Calculations on the (100) surface of Ga2AlPAs2 [I-4m2] (4.0 Å film) with DFT (PBE) (remark: doubtful: it includes the strain energy of another functional's geometry) yield a specific surface energy of 0.52 J/m^2.
Calculations on W-site Bi (Bi_W) in NbWSe4 [P-6m2] (1 out of 4) with GFN1-xTB (tight binding) (remark: doubtful: it relaxed to a cell whose proportions differ from the given one's by over 8%) yield a DOS within ~0.4 eV of EF of 0.693 states/eV per atom.
With DFT (r2SCAN), we obtain for a neutral Al monovacancy (V_Al) (next to 6 Al and 6 Ti) in TiAl2 [Cmcm] (Ti-rich limit, 36-atom supercell) (remark: doubtful: it includes the strain energy of another functional's geometry) an E_f of 1.70 eV.
Calculations on a neutral Pt monovacancy (V_Pt) in CaPtO3 [Cmcm] (30-atom supercell, referenced to the pure elements) with DFT (PBE) yield an E_f of 3.74 eV.
Calculations on Ti-site Hf (Hf_Ti) (next to 6 N) in Ti3CN2 [P-3m1] (1 out of 12) with DFT (PBE) yield a DOS within ~0.4 eV of EF of 0.372 states/eV per atom.
Calculations on In2PSb [R3m] with DFT (PBEsol) yield a heat of formation of -0.08 eV per atom.
Calculations on Ge2SnSiO8 [Pmmm] with DFT (PBEsol) yield an average volume per atom of 9.7 Å^3/atom.
Calculations on the (11-20) face of GaAlSb2 [P3m1] (4.3 Å thin film) with HSE06@PBE yield a valence band maximum below the vacuum level of 5.52 eV.
Calculations on a (100) film of HfTiSi2 (about 7 Å thick (on the ordered crystal's own axes)) with DFT (PBEsol) yield an E_vac − EF of 3.84 eV.
With PET-OMat-S (machine-learned potential), we obtain for LaFe2Ir2As12 [C2/m] an average volume per atom of 18.1 Å^3/atom.
With PBE+D3(BJ), we obtain for the (100) face of SnGeO4 [Cmmm] (9.7 Å thin film) (remark: doubtful: it includes the strain energy of another functional's geometry) a specific surface energy of 1.39 J/m^2.
With MACE-MPA-0 (machine-learned potential), we obtain for CeTiS2 [R-3m] a min. optical phonon freq. at Γ (imag. as negative) of 119.6 cm^-1.
With DFT-LDA, we obtain for Si-site Co (Co_Si) (site 4 of 5) in SnSi13 [R3] (1 out of 26) (remark: doubtful: it includes the strain energy of another functional's geometry) a substitution energy E_sub of 1.42 eV.
Calculations on Zn2SiGeN4 [P21] with DFT-LDA (remark: doubtful: it includes the strain energy of another functional's geometry) yield a ΔE_mix vs. P21/c ZnGeN2 and P21/c ZnSiN2 of 2.803 meV/atom.
Calculations on S-site Cl (Cl_S) in MoSSe [P-3m1] (1 out of 8) with PBE+D3(BJ) (remark: doubtful) yield a net spin magnetic moment per cell of 0.119 μ_B and a maximum local spin moment of 0.035 μ_B.
Calculations on Co2NiSi6 [P-3m1] with PW91 yield a DOS within ~0.4 eV of EF of 0.232 states/eV per atom.
With SevenNet-0 (machine-learned potential), we obtain for ZnCuAl4O8 [F-43m] a polycrystalline shear wave velocity of 4.065 km s⁻¹ and a Debye temperature derived from elastic moduli of 634.4 K.
Calculations on the (110) surface of CoNi4Al5 [P4/mmm] (8.0 Å film) with DFT (PBEsol) yield a mean nearest-neighbor separation of 2.419 Å, a height difference between the highest and lowest nuclei in the film of 6.264 Å and a smallest interatomic separation of 2.363 Å.
Calculations on Cs3VCr2F12 [Amm2] with PET-OMat-S (machine-learned potential) yield a polycrystalline shear wave velocity of 2.027 km s⁻¹ and a Debye temperature derived from elastic moduli of 253.1 K.
Calculations on TiBr4 [C2/c] with PBE+D3(BJ) yield an average volume per atom of 29.0 Å^3/atom. In the lab, TiBr4 (Pa-3) shows a volume of 35.67 Å³/atom (diffraction).
Calculations on TaVNbWO8 [Imm2] with PET-OMat-S (machine-learned potential) yield an average volume per atom of 12.1 Å^3/atom.
Calculations on V substituting for Re in ReO3 [P6322] (under +1.5% of biaxial strain in the (0001) plane, 1 in 6) with DFT (PBE) yield a DOS within ~0.4 eV of EF of 0.266 states/eV per atom.
With DFT-LDA, we obtain for the (100) face of Li2AgAlN2 [Pmn21] (6.4 Å thin film) (remark: doubtful: it includes the strain energy of another functional's geometry) a specific surface energy of 1.06 J/m^2.
Calculations on Zr-site Bi (Bi_Zr) in ZrTiSe4 [P2/m] (doped at 1 in 4, biaxially strained by +2.4% in the (100) plane) with PBE+D3(BJ) yield a DOS within ~0.4 eV of EF of 0.221 states/eV per atom.